Compound & Space group & Case & Method & Result & measured \\
\hline
cubic perovskite barium metastannate & - & -1.5% [001] uniaxial strain & PBE & cell volume per atom 14.5 Å3/atom & unstrained BaSnO3 (Pm-3m): volume = 13.87 Å³/atom (diffraction) \\
Ru$_3$Rh & Pm-3m & (110)-plane biaxial strain: +1% & PET-MAD-S 1.6 (machine-learned potential) & wavenumber of the lowest-lying optical phonon at the Brillouin zone centre (negative if imaginary) 109.0 cm^-1 & - \\